First-principles data

With OFR2, we obtain for orthorhombic ordered Mg0.5Zn1.5Cu in Cmmm, no. 65 a calculated VBM–CBM gap of 0.00 eV.
With PBEsol, we obtain for PdSe2 in Pbca a calculated VBM–CBM gap of 0.00 eV. As measured, it has a band gap of 0.4 eV (powder, resistivity).